{"formula": "wolframite-type ScNbO4", "sg": "P2/c", "case": "Na substituting for Nb, 1 in 4", "xc": "HSE06", "theoretical widest band gap in the vicinity of the Fermi level [eV]": 2.134, "theoretical E_LUMO − E_HOMO [eV]": 1.497, "total spin moment m_s of the cell [Bohr magnetons]": 4, "maximum spin magnetic moment on a single atom [Bohr magnetons]": 0.834, "expt.": "undoped ScNbO4 (monoclinic wolframite-type, P2/c): band gap = 4.8 eV (powder, UV-vis diffuse reflectance)"}